ordered Rb<sub>2</sub>K<sub>0.5</sub>Na<sub>0.5</sub>AuO in P4/mmm, No. 123 (-1.5% biaxial strain in the (001) plane) was studied in PBEsol+D3, where its ΔE vs. the undeformed cell equals 2.267 meV/atom and its avg. in-plane stress (+ = tension) equals -0.899 GPa.
Within DFT (r2SCAN), ordered InGa<sub>0.5</sub>Al<sub>0.5</sub>O<sub>3</sub> in P-6m2, No. 187 is found to have an orientationally averaged effective hole mass (harmonic average) of 1.905 m₀, a shear modulus (VRH average) of 89.53 GPa, an isotropic Young's modulus in the Voigt–Reuss–Hill (VRH) scheme of 234.1 GPa, an elastic modulus C<sub>11</sub> of 306.5 GPa and an elastic modulus C<sub>12</sub> of 162.3 GPa.
Al<sub>3</sub>P<sub>2</sub>As in P3m1, No. 156 (+0.75% biaxial strain in the (10-10) plane) was studied in HSE06@PBE, where its calculated min. direct gap equals 3.162 eV.
Within CHGNet 0.3.0 (machine-learned potential), ordered In<sub>0.375</sub>Al<sub>0.625</sub>Sb in Cm, No. 8 is found to have an atomic volume of 32.3 Å^3/atom.
PtHg<sub>2</sub> in P4/mmm, No. 123 was studied in DFT (r2SCAN), where its lowest Γ-point phonon frequency excluding acoustic modes (imaginary reported as negative) equals 51.37 1/cm.
Sr<sub>5</sub>Si<sub>3</sub> in I4/mcm, No. 140 was studied in DFT (PBEsol), where its atomic volume equals 31.1 Å^3/atom. As measured, it has a volume of 32.17 Å³/atom (298 K, diffraction).
In<sub>4</sub>GaAlN<sub>6</sub> in Cm, No. 8 (-2% uniaxial strain along [001]) was studied in DFT (PBE) (remark: doubtful: it includes the strain energy of another functional's geometry), where its ΔE vs. the undeformed cell equals 5.844 meV/atom.
Cd<sub>3</sub>Cu<sub>5</sub>O<sub>8</sub> in Imm2, No. 44 (on the lattice of Cd3Sn5O8) was studied in PBE+D3(BJ), where its density of states N(E) averaged over approximately E<sub>F</sub> ± 0.4 eV equals 0.399 states/eV per atom, its spin polarization near E<sub>F</sub> equals 2.90 % and its highest spin magnetic moment among all atomic sites equals 0.159 μB.
LiNbO3-type MgTiO<sub>3</sub> was studied in SevenNet-0+D3(BJ) (machine-learned potential), where its atomic volume equals 10.3 Å^3/atom. Experimentally, MgTiO3 (R-3) has a volume of 10.26 Å³/atom (diffraction).
Within DFT (LDA), Ga2BN2Sb in P3m1 is found to have a density of states N(E) averaged over approximately E<sub>F</sub> ± 0.2 eV of 0.143 states/eV per atom.
Within DFT (PBEsol), Cd<sub>2</sub>PtZn in P4/mmm, No. 123 (-1.2% biaxial strain in the (001) plane) (remark: doubtful) is found to have a ΔE vs. the undeformed cell of 1.987 meV/atom.
CrTi<sub>2</sub>ZrN<sub>4</sub> in P2/m, No. 10 was studied in SCAN, where its density of states N(E) averaged over approximately E<sub>F</sub> ± 0.2 eV equals 0.452 states/eV per atom, its spin polarization near E<sub>F</sub> equals 3.56 % and its highest spin magnetic moment among all atomic sites equals 0.544 μB.
Within DFT (r2SCAN), In<sub>3</sub>P<sub>2</sub>As in I-4m2, No. 119 (-1.6% biaxial strain in the (100) plane) is found to have an electron effective mass m* of 0.06 m₀.
bcc Ir was studied in DFT (PBEsol) (remark: doubtful), where its magnetic moment per atom equals 0.40 Bohr magnetons per atom.
Within Tersoff (force field), ZnO in F-43m, No. 216 (-4.5% biaxial strain in the (110) plane) is found to have an atomic volume of 11.5 Å^3/atom. As measured, unstrained ZnO (P63mc) has a volume of 11.90 Å³/atom (293 K, diffraction).
BaO<sub>2</sub> in Pnma, No. 62 was studied in DFT (r2SCAN), where its energy per atom referenced to the I4/mmm structure equals 22.54 meV/atom.
Within DFT (PBE), Mg3HgSe4 in Pm is found to have an orientationally averaged effective hole mass (harmonic average) of 0.390 m₀.
Within CHGNet 0.3.0 (machine-learned potential), NiCu in Pm-3m, No. 221 (at 12 GPa) is found to have an atomic volume of 10.6 Å^3/atom.
Within PBE+D3(BJ), ordered Sn<sub>0.5</sub>Ge<sub>0.5</sub>O<sub>2</sub> in I-4m2, No. 119 (+2.4% uniaxial strain along [001], other dimensions held) is found to have a lowest Γ-point phonon frequency excluding acoustic modes (imaginary reported as negative) of 129.2 1/cm.
An atomically thin sheet of Bi<sub>2</sub>Te<sub>2</sub>Se (+1% biaxial strain in its plane) was studied in DFT (PBE), where its orientationally averaged effective hole mass (harmonic average) equals 0.532 m₀, its ΔE vs. the undeformed cell equals 1.361 meV/atom and its average in-plane stress (tensile positive) equals 0.670 N/m.
Within DFT (PBE), GeSiN<sub>2</sub>O in Cm, No. 8 (-0.5% biaxial strain in the (001) plane) is found to have a maximum first-shell bond length around nitrogen of 1.858 Å and a lattice strain perpendicular to the (001) planes of 0.295 %.
CoCu<sub>2</sub>Al in R3m, No. 160 was studied in MACE-MPA-0 (machine-learned potential) (remark: without LO-TO splitting), where its maximum zone-center phonon frequency (no LO-TO splitting) equals 289 1/cm.
Ag<sub>2</sub>BaMgP<sub>2</sub>O<sub>8</sub> in P-3m1, No. 164 was studied in DFT (PBEsol), where its heat of formation equals -2.17 eV atom⁻¹.
SnZnO2 in P3m1 (on the lattice of HgZnO2) was studied in DFT (PBEsol), where its mean distance to the closest neighbouring atom equals 2.059 Å and its average nearest-neighbor distance at the 4-coordinate Sn site equals 2.278 Å.